Formula  Space group  System  Theory  ΔG_pbx (pH 7, 0 V) [eV per atom]  Fraction of non-O, non-H atoms dissolved or released as gas at pH 7 and 0 V [%]  Volume of O-bearing solid corrosion products normalized to the volume of material consumed (pH 7, 0 V)
U5N4S  R-3m  pH: 7  a Pourbaix diagram (r²SCAN, with tabulated energies of ions and oxides)  1.92  50  1.3